Computed values

Mn2NiPd (space group P4/mmm) was studied in GGA-PBE, where its mass per unit volume equals 8.65 g/cc, its decomposition energy (negative if stable) equals 38 meV atom⁻¹, its E_coh equals 4.25 eV atom⁻¹ and its density of states at the Fermi level equals 0.17 per eV per atom.
KMnCl3 (potassium manganese chloride) (space group Pnma) was studied in r2SCAN+U (remark: the magnetic order is undecided), where its largest atomic magnetic moment equals 4.44 Bohr magnetons, its magnetisation μ_0M equals 0.00 T and its energy change from FM to the most stable non-FM ordering equals 0.0 meV per magnetic atom. Experimentally, KMnCl3 (Pnma) has an ordered moment of 3.78 μB (orthorhombic, for Mn, 1.4 K).
LaNiO3 (space group Pm-3m) was studied in r²SCAN, where its mass per unit volume equals 7.33 g/cc, its decomposition energy (negative if stable) equals 23 meV atom⁻¹, its E_coh equals 5.89 eV atom⁻¹ and its density of states at the Fermi level equals 0.10 per eV per atom. Measurements on LaNiO3 (rhombohedral, R-3c) find a density of 7.219 g/cm³.
Within GGA-PBE, Li2CrMoF8 (space group Cmmm) is found to have a computed band gap of 0.76 eV.
Within r²SCAN, Mo2CrB2 (molybdenum chromium boride) (space group P4/mbm) is found to have a mass per unit volume of 8.37 g/cc, a decomposition energy (negative if stable) of -6 meV atom⁻¹, an E_coh of 5.85 eV atom⁻¹ and a density of states at the Fermi level of 0.51 per eV per atom.
Within r²SCAN, CsNa2Mn3As3 (cesium sodium manganese arsenide) (space group P4/nmm) is found to have a mass per unit volume of 4.34 g/cc, a decomposition energy (negative if stable) of 59 meV atom⁻¹ and an E_coh of 2.96 eV atom⁻¹.
Within r²SCAN, Ir3Ga2S2 (iridium gallium sulfide) (space group R-3m) is found to have a cell volume per atom of 16.1 Å³ per atom.
Ta5B12 (tantalum boride) (space group Immm) (without spin polarization) was studied in GGA-PBE, where its mass per unit volume equals 10.67 g/cc, its E_coh equals 7.46 eV atom⁻¹ and its density of states at the Fermi level equals 0.18 per eV per atom.
Bi3YSe3S3 (space group C2/m) was studied in HSE, where its computed band gap equals 1.49 eV.
RhSi2 (rhodium silicide) (space group Fm-3m) was studied in r²SCAN, where its net magnetic moment μ equals 0.00 Bohr magnetons per atom.
orthorhombic perovskite MgNaF3 was studied in r²SCAN, where its net magnetic moment μ equals 0.00 Bohr magnetons per atom.
Within r²SCAN, Li3V4N8 (lithium vanadium nitride) (space group P-4) is found to have a net magnetic moment μ of 0.07 Bohr magnetons per atom.
Within r2SCANh, CsXeF3 (space group P63/mmc) is found to have a computed min. direct gap of 2.56 eV, a mass per unit volume of 3.70 g/cc and a decomposition energy (negative if stable) of 133 meV atom⁻¹.
Within r2SCAN+rVV10, VP2O7 (space group P2_1) is found to have a cell volume per atom of 12.3 Å³ per atom. Experimentally, it has a volume of 12.38 Å³/atom (diffraction).
NiMnCr2O6 (space group R3) was studied in r2SCAN+U, where its mass per unit volume equals 5.41 g/cc and its decomposition energy (negative if stable) equals 9 meV atom⁻¹.
AcAuNb2O7 (actinium gold niobium oxide) (space group P4/mmm) was studied in HSE, where its computed min. direct gap equals 2.79 eV.